First-principles data

Task: estimate the DFT-r2SCAN result for tetragonal RhFeSr2O4 in I4/mmm.
Answer: atomic volume 13.6 Å^3/atom

Q: What does vdW-DF-cx give for rhombohedral Sn2SrAs2 in R-3m?
A: The atomic volume is 27.3 Å^3/atom.
Experiment gives it a volume of 27.27 Å³/atom (diffraction).

Q: What does DFT-r2SCAN give for triclinic Zn4Hg3Ca4F18 in P-1?
A: The calculated Kane energy EP of the lowest direct interband transition is 3.54 eV.

Q: What does Boltzmann equation in PET-MAD, on a structure that the potential relaxed and DFT didn't give for hexagonal Ga2CuCa2As3 in P-6m2 (temperature: 300)?
A: The mean lattice thermal conductivity κL at 300 K (BTE, machine learning potential) is 4.51 W/mK, the highest principal lattice thermal conductivity at 300 K from the Peierls–Boltzmann equation with a machine-learned force field is 5.23 W/mK, the MLIP-BTE phonon thermal conductivity at 300 K, minimised over all directions is 3.08 W/mK, the max/min LTC anisotropy at 300 K (MLIP-BTE) is 1.70, the mean lattice contribution to the thermal conductivity at 300 K with all elements monoisotopic (Boltzmann equation, machine-learnt potential) is 4.56 W/mK and the MLIP-BTE average phonon linewidth normalized by frequency at 300 K is 1.2 %.

Task: estimate the DFT-r2SCAN result for trigonal AuLi4K5 in P-3m1.
Answer: width of the hyperbolic energy window 0.00 eV, C* (CIE L*C*h) 6, L* 90, CIELAB a* 2, CIE b* -6 and minimum plasma energy over polarizations 3.32 eV

Q: What does rev-vdW-DF2 give for tetragonal CdSr2Cl4F2 in P-4m2?
A: The D_calc is 3.83 g/cc.

Q: What does DFT-HSE06 give for monoclinic AgKF4 in C2/m?
A: The calculated minimum direct energy gap is 4.10 eV.

Q: What does DFT-r2SCAN give for tetragonal PbYbLa2 in P4/mmm?
A: The calculated Eg is 0.00 eV.

Q: What does G0W0 with spin-orbit coupling give for chalcopyrite SnMgP2?
A: The calculated Eg is 2.29 eV.

Task: estimate the DFT-r2SCAN result for hexagonal Na3TeF in P63/mmc.
Answer: atomic volume 20.5 Å^3/atom

Q: What does DFT-r2SCAN give for trigonal W2ZrO8 in P-3m1?
A: The total magnetic moment per atom is 0.00 μB per atom.

Task: estimate the DFT-HSE06 result for orthorhombic NOF in Pnma.
Answer: calculated Eg 4.95 eV

Task: estimate the DFT-PBEsol result for cubic Al3CdPd4 in Im-3m (wavelength: 633, thickness: 10).
Answer: C* (CIE L*C*h) 32, total solar absorptance of a smooth, flat surface 28 %, visible light transmission (VLT) at 10 nm film thickness 66 %, width of the hyperbolic energy window 0.00 eV and difference in reflectivity between polarization directions at a wavelength of 633 nm 0 points

Q: What does r2SCAN+rVV10 give for orthorhombic ZrRb2O3 in Cmcm?
A: The ΔEf is -2.71 eV/atom.

Task: estimate the DFT-r2SCAN result for YTe in P63/mmc.
Answer: intrinsic resistivity at 300 K 45.0 μΩ-cm

Task: estimate the Boltzmann equation in PET-MAD, on a structure that the potential relaxed and DFT didn't result for monoclinic InBi2S4Cl in C2/m (temperature: 300).
Answer: mean lattice thermal conductivity κL at 300 K (BTE, machine learning potential) 1.04 W/mK, highest principal lattice thermal conductivity at 300 K from the Peierls–Boltzmann equation with a machine-learned force field 1.51 W/mK, mean lattice contribution to the thermal conductivity at 300 K with all elements monoisotopic (Boltzmann equation, machine-learnt potential) 1.05 W/mK, MLIP-BTE average phonon linewidth normalized by frequency at 300 K 5.7 %, relative coherence contribution to the lattice thermal conductivity at 300 K (BTE, machine-learned potential) 20 % and four-phonon scattering rate normalized to the total rate for heat-carrying phonons at 300 K (BTE with MLP force constants) 16 %